* fcc gold: EAM (force field) vL (polycrystal) 3.254 km/s, isotropic aggregate VS 1.196 km/s, Debye temperature from elastic constants 157.3 K; vs expt.: longitudinal speed of sound = 3.24 km/s (approximate), transverse speed of sound = 1200 m/s (293 K, hard-drawn), Debye temperature = 165 K (low-temperature value)
* SiSn (Fm-3m): PW91 vL (polycrystal) 4.223 km/s, isotropic aggregate VS 2.099 km/s, Debye temperature from elastic constants 246.1 K
* half-Heusler HfPtGe: PET-MAD-S 1.6 (machine-learned potential) vL (polycrystal) 4.187 km/s, isotropic aggregate VS 2.049 km/s, Debye temperature from elastic constants 256.3 K
* zinc monoxide (R3̄m, #166), keeping the NiO lattice: DFT (PBEsol) vL (polycrystal) 7.446 km/s, isotropic aggregate VS 3.515 km/s, Debye temperature from elastic constants 571.7 K; vs expt.: unstrained ZnO (P63mc): longitudinal speed of sound = 6.33 km/s; unstrained ZnO (wurtzite, P63mc): Debye temperature = 416 K (extrapolated to 0 K); unstrained ZnO (zincite, P63mc): transverse speed of sound = 2.95 km/s
* rubidium germanium tribromide (Pm3̄m, #221), at 2 GPa: PET-OMat-S (machine-learned potential) vL (polycrystal) 3.494 km/s, isotropic aggregate VS 1.847 km/s, Debye temperature from elastic constants 193.2 K
* La3Al (Pm-3m), on the lattice of La3In: MACE-MPA-0 (machine-learned potential) vL (polycrystal) 3.210 km/s, isotropic aggregate VS 1.910 km/s, Debye temperature from elastic constants 196.9 K; vs expt.: unstrained La3Al (Pm-3m): Debye temperature = 160 K (single crystal, calorimetric, T^3 term of the low-temperature heat capacity in 5 T)
* In3 Na1 (Pm3̄m, #221): AM05 vL (polycrystal) 2.822 km/s, isotropic aggregate VS 1.451 km/s, Debye temperature from elastic constants 165.3 K
* bcc elemental potassium: PET-OMat-S (machine-learned potential) vL (polycrystal) 2.635 km/s, isotropic aggregate VS 1.371 km/s, Debye temperature from elastic constants 109.4 K; vs expt.: longitudinal speed of sound = 2.23 km/s (298 K), transverse speed of sound = 1230 m/s, or 1.23 km/s (at 12 MHz), Debye temperature = 99 K (calorimetric, average over temperature range)